- Fe4Co [I4/mmm], (001) surface, 7.0 Å film: WC calculated band gap Eg 0.0 eV
- ordered Sc0.5Al0.25In0.25N [Cmmm]: revPBE calculated band gap Eg 1.0 eV
- Bi2Te3 [R-3m]: PBE+D3(BJ) calculated band gap Eg 0.2 eV; vs experiment: band gap 0.13 eV (rhombohedral tetradymite, earlier experiments)
- LaLiSb2(100) [P4/nmm], 8.7 Å thick film: DFT (PBEsol) calculated band gap Eg 0.0 eV
- AlO4Ta(110) [I41md], 9.2 Å thick film: DFT (PBEsol) calculated band gap Eg 3.0 eV
- ordered Cd0.5Hg0.5S(11-20) [P3m1], 4.2 Å thick film: HSE06@PBE calculated band gap Eg 2.8 eV
- AlGaS3(010) [Cc], 6.4 Å thick film: DFT (r2SCAN) calculated band gap Eg 2.6 eV
- ordered Al0.25Ga0.75BNAs [P-6m2]: PBE+D3(BJ) calculated band gap Eg 0.0 eV
- MoSe3Te3W2, two-dimensional crystal: HSE03 calculated band gap Eg 1.7 eV
- 2H-Si0.5Ge0.5(11-20), 5.8-Å-thick slab passivated with hydrogen: DFT-LDA calculated band gap Eg 2.2 eV; vs experiment: Si0.5Ge0.5 (alloy, amorphous): optical gap 1.43 eV (film, hydrogenated a-Si,Ge:H, about 50 at.% Ge, magnetron sputtered, Tauc plot)
- AlBaO6PbTa [F-43m]: DFT (PBE) calculated band gap Eg 3.4 eV
- NiO2Sr(001) [Cmcm], 5.6 Å thick film: DFT-LDA calculated band gap Eg 0.0 eV
- alpha-GeTe: HSE06@PBE calculated band gap Eg 0.6 eV; vs experiment: optical gap 0.8 eV (crystalline, approximate absorption edge, probably Burstein-shifted above the true gap)
- A-type Lu2O3: PBE0@PBE calculated band gap Eg 6.5 eV; vs experiment: Lu2O3 (Ia-3): band gap 5.79 eV (optical spectra)
- B3BaLiS6 [Cc]: PBE0 calculated band gap Eg 4.6 eV
- Cu3SSe3Ta [R3m]: DFT-LDA calculated band gap Eg 1.6 eV
- SSe3SnZr [Cm], two-dimensional crystal, 1 ML: DFT-LDA calculated band gap Eg 0.8 eV
- CTi, thin (001)-oriented layer, around 9 angstroms thick, outermost titanium swapped out for hafnium: WC calculated band gap Eg 0.0 eV
- ordered Sn1.5Ge1.5N4 [Pm]: HSEsol calculated band gap Eg 2.0 eV
- InO3Sc(100) [C2/m], 23.0 Å thick film: DFT (PBEsol) calculated band gap Eg 2.1 eV
- F4NaY(11-20) [R-3m], 5.7 Å thick film: HSEsol calculated band gap Eg 8.0 eV
- Mo2S2Se4W [Cm], two-dimensional crystal, 2-layer slab: GLLB-SC calculated band gap Eg 1.8 eV
- ordered AlP0.5As0.5(11-20) [R3m], 15.8 Å thick film: DFT (r2SCAN) calculated band gap Eg 1.4 eV
- LiAgTe [F-43m], (110) surface, 4.6 Å film: DFT (PBEsol) calculated band gap Eg 1.4 eV
- CoMoTa2(110) [Fm-3m], 8.9 Å thick film: rev-vdW-DF2 calculated band gap Eg 0.0 eV
- AsIMg2 [R3m]: HSE06@PBE calculated band gap Eg 1.4 eV
- ordered In0.5Ga0.5AlO3 [R3]: HSE06@PBE calculated band gap Eg 4.9 eV
- GeS [R3m], two-dimensional crystal, 2-layer slab: PBE0@PBE calculated band gap Eg 2.7 eV; vs experiment: GeS (Pnma): band gap 1.6 eV (nanostructure, 60 layers, absorption edge)
- ordered Cs0.5Na0.5Cl(11-20) [R-3m], 6.7 Å thick film: SCAN calculated band gap Eg 4.7 eV
- Ta2AsP [P-6m2], (11-20) surface, 8.4 Å film: DFT (PBE) calculated band gap Eg 0.0 eV
- theta-Al2O3(100) [C2/m], 17.4 Å thick film: DFT (PBE) calculated band gap Eg 4.3 eV; vs experiment: bulk Al2O3 (θ, C2/m): band gap 7.4 eV
- Ge2Hf3(100) [P4/mbm], 3.5 Å thick film: DFT (PBEsol) calculated band gap Eg 0.0 eV; vs experiment: bulk Ge2Hf3 (P4/mbm): band gap 0 eV (metallic, no gap)